DFT results

compound, space group, system, functional, remark, result, experimental value
CuInO, Aem2, -2% uniaxial strain along [100], PBE, -, electronic density of states near the Fermi level (within about 0.4 eV) 0.194 states/eV per atom; strain energy per atom 0.330 meV per atom; tension-positive uniaxial stress -0.280 GPa, -
wurtzite gallium monophosphide, -, -2% biaxial strain in the (10-10) plane, GW (G₀W₀@PBEsol), -, computed VBM–CBM gap 1.8 eV, "GaP (P63mc): band gap = 2.19 eV (nanostructure, film, 10 K, photoluminescence excitation)"
AlGaNP, Cm, -1.6% biaxial strain in the (001) plane, r²SCAN, -, d_max from P to its first coordination shell 2.381 Å; strain along the (001) plane normal 1.304 %, -
FeSr₃O₄F, I4/mcm, -, PBE+U, -, lattice constant a 6.861 Å; unit cell dimension c 11.57 Å, -
ordered SrHf₀.₅Ti₀.₅O₃, P4/mmm, +0.5% uniaxial strain along [100], PBEsol, -, average electron effective mass 0.63 m₀, -
ZnSn₂CaO₄, I4mm, -2% biaxial strain in the (001) plane, PET-OMAD-S+D3(BJ) (machine-learned potential), -, volume 16 Å³/atom, -
PtHf₄S₂Se₈, P3m1, -, PBE+D3(BJ), -, ΔE_f -1.2 eV per atom, -
rock-salt SrO, Fm-3m, "+2% uniaxial strain along [001], other dimensions held", GW (G₀W₀@PBE), -, computed minimum direct energy gap 5.018 eV, "SrO (Fm-3m): smallest direct gap = 5.79 eV (at X, at an unstated temperature, by optical measurements, on a single crystal)"
ordered Zr₀.₅Ti₀.₅Ge, P6̄m2, started as P-6m2, PBE, -, electronic density of states near the Fermi level (within about 0.2 eV) 0.230 states/eV per atom; mean carrier speed at the Fermi energy 3.706 10⁵ m/s, -
NaSbTe2, R-3m, -, r²SCAN, -, ΔE_f -0.5 eV per atom, -
ordered Hg₀.₅Zn₀.₅S, R3m, -, Stillinger-Weber (force field), -, volume 22 Å³/atom, -
GaCuSrP₂, I4̄m2, -, PBEsol, -, ΔE_f -0.6 eV per atom, -
MgO, -, sheet, PBE, -, average nearest-neighbor distance 1.999 Å; height difference Δz between the highest and lowest atoms 0.000 Å; lattice constant a 2.827 Å; mean distance between the magnesium site and the 4 closest atoms 1.999 Å, -
VSnS4, Cmmm, at 0.5 GPa, AM05, -, electronic density of states near the Fermi level (within about 0.2 eV) 0.456 states/eV per atom; degree of spin polarisation around E_F 60.17 %; largest atomic spin magnetic moment 1.165 μB, -
VTa₃B₄, Pm, -, PET-OMat-S (machine-learned potential), -, ΔE_f -0.8 eV per atom, -
Hf3Se5S, -, "sheet, +1.6% biaxial strain in its plane", HSE06@PBE, -, computed minimum direct energy gap 2.509 eV, -
titanium(IV) oxide, Fd3̄m, -, GW (G₀W₀@PBE), -, computed minimum direct energy gap 5.376 eV, "TiO2 (anatase, I41/amd): smallest direct gap = 3.5 eV"
Al₂GaN₃, P3m1, P3m1 order with 17% unlike pairs, LDA, -, ΔE_f -1.4 eV per atom, -
GeCTe₄, Cc, -, MACE-MPA-0 (machine-learned potential), without LO-TO splitting, highest phonon wavenumber at q = 0 (without LO–TO splitting) 386 cm⁻¹, -
NbRbN₂, R3̄m, -, PBE, without LO-TO splitting, highest phonon wavenumber at q = 0 (without LO–TO splitting) 617 cm⁻¹, -
Ga4AlAs5, R3m, -, LAK, -, computed minimum direct energy gap 1.255 eV, "Al0.2Ga0.8As (alloy, F-43m): band gap = 1.76 eV (film, low temperature, -400 mV bias, photocurrent onset)"
moly disulfide, -, "two-dimensional (2D) nanosheet, on the lattice of MoSe2", LDA, -, valence band maximum below the vacuum level 5.7 eV, -
ordered Hf₀.₅Zr₀.₅WMo, Imm2, at 3 GPa, PET-OMAD-S (machine-learned potential), -, volume 18 Å³/atom, -
Ga₇Mo, Fm3̄m, -, PET-OMat-S (machine-learned potential), without LO-TO splitting, highest phonon wavenumber at q = 0 (without LO–TO splitting) 203 cm⁻¹, -
In₃As₂Sb, Imm2, -, PET-OMat-S (machine-learned potential), -, ΔE_f -0.2 eV per atom, -
cadmium diiodide, -, "two-dimensional (2D) nanosheet, -2% biaxial strain in its plane", PW91, -, average electron effective mass 0.48 m₀, -
VPtTe4, P2/m, -, PBE+D3(BJ), -, electronic density of states near the Fermi level (within about 0.2 eV) 0.584 states/eV per atom; degree of spin polarisation around E_F 45.47 %; largest atomic spin magnetic moment 1.611 μB, -
BaCaZr2O6, Amm2, -, PBEsol, without LO-TO splitting, highest phonon wavenumber at q = 0 (without LO–TO splitting) 767 cm⁻¹, -
Al₂Ga₃InP₆, P4̄m2, -2% biaxial strain in the (110) plane, PBEsol, doubtful, total (electronic + ionic) dielectric constant 12, -
TiMoZr₂Se₈, -, two-dimensional (2D) nanosheet, LDA, doubtful, work function φ 5.4 eV, -
InCuAg, Cm, -, PBEsol, -, electronic density of states near the Fermi level (within about 0.4 eV) 0.230 states/eV per atom, -
Zn3S2Se, P3m1, -, PBEsol, -, "softest optical mode frequency at q = 0 (negative if unstable) 32.04 cm⁻¹; direction-averaged optical dielectric constant 6.412; n_avg (long-wavelength limit, mean over directions) 2.532", -